Benchmark for Pt3Tl2 (P63/mmc)

Debye temperature: calculated: r²SCAN 211 K | expt.: 218 K (hexagonal Pt3Tl2 type, single crystal, calorimetric, low-temperature heat capacity)
Band gap: calculated: r2SCAN+rVV10 0.00 eV; r²SCAN 0.00 eV | expt.: 0 eV (a metal, no gap)
Volume: calculated: r²SCAN 19.64 Å³/atom; r2SCAN+rVV10 19.3 Å³/atom | expt.: 19.11 Å³/atom (diffraction)